First-principles data

Task: estimate the SevenNet-0+D3(BJ) (machine-learned potential) result for the (001) surface of SnGeO4 (P21/c) (10.2 Å film).
Answer: E_surf 1.53 J/m^2

Task: estimate the PBE result for Sn₂SiGeO₈ (Immm).
Answer: directionally averaged hole effective mass (harmonic mean) 1.408 m0, polycrystalline shear modulus in the Voigt-Reuss-Hill approximation 108.0 GPa, aggregate Young's modulus Y (VRH) 275.3 GPa, maximum zone-centre phonon frequency ω_max of the modelled cell 773.1 cm⁻¹ and mixing energy relative to SnGeO₄ and SnSiO₄ in the Cmmm structure 3.166 meV per atom

As measured, NiFe (alloy, Fm-3m) has a saturation moment per atom of 1.64 μB (magnetic induction).
Task: estimate the PW91 result for tetrataenite (NiFe).
Answer: magnetization M 1.57 μ_B/atom

Task: estimate the PBEsol result for BiSbTe₄ (C2/m).
Answer: minimum nearest-neighbour distance 3.044 Å

Task: estimate the PBE result for a (110)-oriented HgNa₂O₂ surface (I4/mmm) (7.4 Å slab).
Answer: mean NN distance 2.144 Å, z_max − z_min of the slab's atomic positions 5.101 Å and minimum nearest-neighbour distance 2.008 Å

Task: estimate the PET-OMat-S (machine-learned potential) result for In_Zn in ordered Mg₀.₆Zn₀.₄O (Immm) (1/10 substitution).
Answer: substitutional energy 1.45 eV

Q: What does PBE give for a (100)-oriented ferroelectric orthorhombic HfO₂ surface (7.9 Å slab)?
A: The VBM depth below vacuum is 7.05 eV.

Q: What does r²SCAN give for N substituting for C (site 5 of 6) in NbSiC2 (P3m1) (1 in 18)?
A: The density of states within about 0.4 eV of the Fermi energy is 0.162 states/eV per atom.

Q: What does PET-OMAD-S (machine-learned potential) give for a (010)-oriented ordered W₀.₈Mo₀.₂ surface (Fmmm) (9.0 Å slab)?
A: The E_surf is 3.38 J/m^2.

Task: estimate the MACE-MPA-0 (machine-learned potential) result for ordered Sr₀.₅Ca₀.₅Cl₂ (R3̄m).
Answer: polycrystalline shear modulus in the Voigt-Reuss-Hill approximation 10.87 GPa, aggregate Young's modulus Y (VRH) 29.86 GPa, C11 54.27 GPa, C12 29.67 GPa, C13 35.07 GPa and C33 47.25 GPa

Task: estimate the PBEsol result for a (101̄0)-oriented 2H-NbLiS₂ surface (8.7 Å slab).
Answer: mean NN distance 2.450 Å, z_max − z_min of the slab's atomic positions 7.723 Å and minimum nearest-neighbour distance 2.411 Å

Q: What does PBEsol give for ScLaO₃ (P2₁/m) (remark: doubtful)?
A: The directionally averaged hole effective mass (harmonic mean) is 2.280 m0.

Q: What does PBE give for the (100) surface of In3PSb2 (I-4m2) (4.5 Å film)?
A: The conduction band minimum below the vacuum level is 4.01 eV.

Q: What does PBE give for neutral V_Mg (site 2 of 2) in SnMg₂SiN₄ (I4̄) (32-atom supercell)?
A: The mean outward relaxation of the nearest neighbours around the defect is 0.198 Å and the maximum host-atom displacement Δr_max is 0.199 Å.

Q: What does LDA give for a (001)-oriented SnCuNi₂ surface (Cmcm) (4.3 Å slab) (remark: doubtful: it includes the strain energy of another functional's geometry)?
A: The E_surf is 1.56 J/m^2.

Q: What does PBE give for the (001) surface plane of low cristobalite (SiO₂) (10.7 Å slab)?
A: The mean NN distance is 1.600 Å, the z_max − z_min of the slab's atomic positions is 9.862 Å and the minimum nearest-neighbour distance is 1.523 Å.

Q: What does PBE give for ZrBaO₃ (I4/mcm)?
A: The a is 5.990 Å and the c-axis length is 8.474 Å.

Measurements on CdTe (cubic, F-43m) find an electron affinity of 4.28 eV.
Task: estimate the PBE result for a (110)-oriented zinc-blende CdTe surface (9.3 Å slab).
Answer: conduction band minimum below the vacuum level 3.95 eV

Experimentally, In0.6Al0.4P (alloy, P63mc) has a band gap of 2.23 eV (nanostructure, 300 K, photoluminescence).
Task: estimate the revPBE+D3(BJ) result for neutral V_P (site 3 of 5) in ordered In₀.₆Al₀.₄P (Cm) (30-atom supercell) (remark: doubtful).
Answer: calculated largest eigenvalue gap in the neighborhood of the Fermi level 0.410 eV

Task: estimate the rev-vdW-DF2 result for a 2D sheet of FeC₂N₂S₂ (C2/m) (1 ML).
Answer: magnetization M 0.57 μ_B/atom

Task: estimate the LDA result for neutral V_P (site 5 of 5) in AlGa₂In₂P₅ (Cm) (30-atom supercell) (remark: doubtful).
Answer: net spin magnetic moment per cell 0.371 μB and maximum site-projected spin moment 0.028 μB

Q: What does PBEsol give for neutral Bᵢ in C15 Rh₂Y (24-atom supercell)?
A: The density of states within about 0.4 eV of the Fermi energy is 0.711 states/eV per atom.

Q: What does r²SCAN give for Mo_Mn in Mn (Fm3̄m) (12.5% Mo doping) (remark: doubtful: the cells may be in different spin or electronic states, so their differences needn't come from the stated change)?
A: The density of states within about 0.4 eV of the Fermi energy is 0.906 states/eV per atom, the spin polarisation near the Fermi level is -27.73 %, the net spin magnetic moment per cell is 21.03 μB and the maximum site-projected spin moment is 3.395 μB.

Q: What does PBE give for neutral V_Ga (site 1 of 4) in ordered Ga₀.₈Al₀.₂As (Cm) (30 atoms per supercell, pure elements as reference)?
A: The ΔEf is 3.40 eV.